{"formula": "Ti₂CGe MAX phase", "sg": "P6₃/mmc", "xc": "r²SCAN", "volume [A^3/atom]": 13.3}
{"formula": "NaNbS₂", "sg": "P6₃/mmc", "case": "ε_[0001] = -1.5%, uniaxial", "measured": "unstrained NaNbS2 (P63/mmc): volume = 17.81 Å³/atom (diffraction)", "xc": "PET-OMat-S+D3(BJ) (machine-learned potential)", "volume [A^3/atom]": 17.3}
{"formula": "LiAg₂Ge", "sg": "Fm-3m", "measured": "volume = 15.82 Å³/atom (diffraction)", "xc": "r²SCAN", "volume [A^3/atom]": 16.2}
{"formula": "rutile tin(IV) oxide", "case": "+3% biaxial strain parallel to (001)", "measured": "unstrained SnO2 (P42/mnm): volume = 11.92 Å³/atom (diffraction)", "xc": "rigid-ion Morse (force field)", "volume [A^3/atom]": 12.5}
{"formula": "zinc-blende CdSe", "sg": "F-43m", "measured": "CdSe (P63mc): volume = 28.05 Å³/atom (diffraction)", "xc": "RPBE", "volume [A^3/atom]": 31.1}
{"formula": "AuCu3-type YSn₃", "sg": "Pm-3m", "xc": "PET-MAD-S 1.6 (machine-learned potential)", "volume [A^3/atom]": 25.9}
{"formula": "cubic potassium metatantalate", "measured": "volume = 12.69 Å³/atom (298 K, diffraction)", "xc": "GGA-PBEsol", "volume [A^3/atom]": 12.7}
{"formula": "D022 tantalum trialuminide", "case": "pressurized to 9 GPa", "measured": "TaAl3 (I4/mmm) at ambient pressure: volume = 15.75 Å³/atom (293 K, diffraction)", "xc": "r²SCAN", "volume [A^3/atom]": 14.8}
{"formula": "tetragonal diplatinum silicide", "measured": "volume = 15.49 Å³/atom (diffraction)", "xc": "r²SCAN", "volume [A^3/atom]": 15.4}
{"formula": "AgAl", "sg": "P3m1", "measured": "AgAl (R-3m): volume = 17.18 Å³/atom (diffraction)", "xc": "EAM (force field)", "remark": "doubtful: it relaxed to a cell whose proportions differ from the given one's by over 8%", "volume [A^3/atom]": 16.9}
{"formula": "hcp Re", "sg": "P63/mmc", "case": "+2.4% biaxial strain in the (0001) plane", "measured": "unstrained Re (P63/mmc): volume = 14.71 Å³/atom (diffraction)", "xc": "PET-MAD-S 1.6 (machine-learned potential)", "volume [A^3/atom]": 15.2}
{"formula": "AlB2-type titanium diboride", "sg": "P6/mmm", "case": "pressurized to 1.5 GPa", "measured": "TiB2 (P6/mmm) at ambient pressure: volume = 8.55 Å³/atom (diffraction)", "xc": "r²SCAN", "volume [A^3/atom]": 8.5}
{"formula": "zinc-blende CdS", "sg": "F-43m", "measured": "volume = 24.81 Å³/atom (diffraction)", "xc": "LDA", "volume [A^3/atom]": 24.1}
{"formula": "perovskite caesium calcium fluoride", "xc": "PET-OMat-S (machine-learned potential)", "volume [A^3/atom]": 19.2}
{"formula": "NiCuAl", "sg": "P3m1", "xc": "AM05", "volume [A^3/atom]": 12.0}
{"formula": "hexagonal diamond Si", "sg": "P63/mmc", "measured": "Si (Fd-3m): volume = 20.02 Å³/atom (diffraction)", "xc": "PW91", "volume [A^3/atom]": 20.5}
{"formula": "hcp zinc metal", "measured": "volume = 15.21 Å³/atom (diffraction)", "xc": "PW91", "volume [A^3/atom]": 14.5}
{"formula": "B1 columbium carbide", "case": "pressurized to 4 GPa", "measured": "NbC (Fm-3m) at ambient pressure: volume = 11.16 Å³/atom (diffraction)", "xc": "GGA-PBEsol", "volume [A^3/atom]": 10.9}
{"formula": "rock-salt strontium monotelluride", "sg": "Fm-3m", "xc": "revPBE", "volume [A^3/atom]": 38.9}
{"formula": "HfZr₂N₃", "sg": "I4/mmm", "xc": "MACE-MPA-0 (machine-learned potential)", "volume [A^3/atom]": 12.1}
{"formula": "zircon-type lutetium orthoarsenate", "measured": "volume = 12.53 Å³/atom (diffraction)", "xc": "LDA", "volume [A^3/atom]": 12.3}
{"formula": "rock-salt SnAs", "sg": "Fm-3m", "xc": "PW91", "volume [A^3/atom]": 25.1}
{"formula": "AlTi", "sg": "P6₃/mmc", "xc": "MACE-MPA-0 (machine-learned potential)", "volume [A^3/atom]": 16.4}
{"formula": "K2S", "sg": "Fm-3m", "measured": "volume = 33.65 Å³/atom (diffraction)", "xc": "LDA", "volume [A^3/atom]": 31.1}
{"formula": "molybdenum monophosphide", "sg": "I4₁md", "measured": "MoP (P-6m2): volume = 14.35 Å³/atom (diffraction)", "xc": "GGA-PBE", "volume [A^3/atom]": 14.6}
{"formula": "beryllium", "sg": "P6₃/mmc", "measured": "volume = 8.11 Å³/atom (diffraction)", "xc": "PET-OMat-S (machine-learned potential)", "volume [A^3/atom]": 7.8}
{"formula": "niobium diantimonide", "sg": "C2/m", "measured": "volume = 22.35 Å³/atom (diffraction)", "xc": "GGA-PBE", "volume [A^3/atom]": 23.0}
{"formula": "wurtzite ZnO", "sg": "P63mc", "measured": "volume = 11.80 Å³/atom (diffraction)", "xc": "GGA-PBE", "volume [A^3/atom]": 12.2}
{"formula": "Hg₄TeS₃", "sg": "P-43m", "xc": "GGA-PBEsol", "volume [A^3/atom]": 27.7}
{"formula": "B2 PdCu", "case": "ε_[110] = +1%, uniaxial", "measured": "unstrained PdCu (Pm-3m): volume = 13.34 Å³/atom (diffraction)", "xc": "MACE-MPA-0 (machine-learned potential)", "volume [A^3/atom]": 13.8}
{"formula": "TiNb2Ru3", "sg": "P4/mmm", "xc": "PET-OMAD-S (machine-learned potential)", "volume [A^3/atom]": 15.0}
{"formula": "RuIrCuPt", "sg": "P4mm", "xc": "GGA-PBEsol", "volume [A^3/atom]": 13.5}